[HSE06@PBE] monoclinic Ga3Te2Se [Cm, No. 8]: calculated smallest direct gap = 1.192 eV; vs experiment: Ga3Te2Se (alloy, C2/m): band gap = 1.78 eV (nanostructure, room-temperature photoluminescence)
[DFT (PBE)] Cd2PI [P3m1], (11-20) surface, 6.5 Å film: calculated smallest direct gap = 1.454 eV
[DFT-LDA] rhombohedral ordered Cd0.5Mg0.5S0.5Se0.5 [R3m, No. 160]: calculated smallest direct gap = 1.089 eV
[LAK] rhombohedral PbCdSeTe (11-20) surface [R3m, No. 160], 8.7 Å film: calculated smallest direct gap = 2.199 eV